ordered Sc0.5Ga0.5N in P-4m2 by PBE => atomic volume 13.3 A^3/atom
L12 Pt3Sn by PBE => atomic volume 16.7 A^3/atom; vs experiment: volume = 16.00 Å³/atom (diffraction)
K4NaCl5 in C2/m, -2% biaxial strain in the (001) plane by SevenNet-l3i5+D3(BJ) (machine-learned potential) => atomic volume 28.0 A^3/atom
ordered Ge0.75Si0.25 in P-4m2 by SevenNet-0 (machine-learned potential) => atomic volume 22.7 A^3/atom
Co2NiCu2 in P3m1, -0.75% uniaxial strain along [0001] by EAM (force field) => atomic volume 11.4 A^3/atom
rock-salt TiC in Fm-3m by revPBE => atomic volume 10.3 A^3/atom; vs experiment: volume = 10.13 Å³/atom (diffraction)
AlB2 in P6/mmm by r²SCAN => atomic volume 8.5 A^3/atom
Pt3CoSi4 in P21/m, +3% biaxial strain in the (010) plane by PET-OMAD-S (machine-learned potential) => atomic volume 14.2 A^3/atom